- TiFeO3 [R3c], Ni_Fe, substituted fraction x = 1/8: DFT (PBE) (remark: doubtful: the moment doesn't fit the electron count, so bands are partly filled on this k-mesh) net spin moment of the cell 2.272 μB, largest spin moment on one atom 3.307 μB
- Hf3CN2 [P-3m1], V_C[0], supercell of 24 atoms: DFT (PBE) density of states within about 0.4 eV of the Fermi level 0.276 states/eV per atom
- (0 1 0) LiAg3Br4 surface [C2/m], 6.1 Å thick film: DFT (PBE) surface energy 0.23 J/m²
- WMoS2Se2 [Pm], neutral Mo-on-W antisite (next to 4 S and 2 Se), 24-atom cell: r2SCAN+rVV10 computed widest gap near the Fermi level 0.849 eV, computed gap between filled and empty levels 0.849 eV [expt.: WMoS2Se2 (alloy, P63/mmc): optical gap = 1.74 eV (nanostructure, UV-Vis absorbance)]
- InGaSe2 [P-6m2], Al_Ga, substituted fraction x = 1/8: MACE-MPA-0+D3(BJ) (machine-learned potential) substitution energy -0.18 eV
- WGeSi [I4mm], neutral W vacancy, 27-atom cell, from the pure elements: PW91 (remark: doubtful: it includes the strain energy of another functional's geometry) defect formation energy 1.95 eV
- NaCuSe [P4/nmm]: SevenNet-l3i5 (machine-learned potential) volume 19.2 Å³ per atom [expt.: volume = 19.11 Å³/atom (diffraction)]
- alpha-LiFeO2-type lithium indium oxide: r2SCAN+D3(BJ)-ATM+SOC computed widest gap near the Fermi level 2.605 eV, computed gap between filled and empty levels 2.605 eV [expt.: optical gap = 4.0 eV (from a Tauc plot, at an unstated temperature, by diffuse reflectance, on a powder)]
- (10-11) RuIr surface [P-3m1], 9.1 Å thick film: r2SCAN meta-GGA computed band gap 0.00 eV
- Nb3Se5S [Cm]: PBE+D3(BJ) (remark: doubtful) density of states within about 0.4 eV of the Fermi level 0.702 states/eV per atom
- Ti2GeSi3 [C2]: DFT (PBEsol) volume 14.2 Å³ per atom
- BiSbSeTe2, V_Te[0] (next to 2 Bi and 1 Sb) in a sheet, 20-atom simulation cell, with respect to the elemental phases: SevenNet-0 (machine-learned potential) defect formation energy 0.99 eV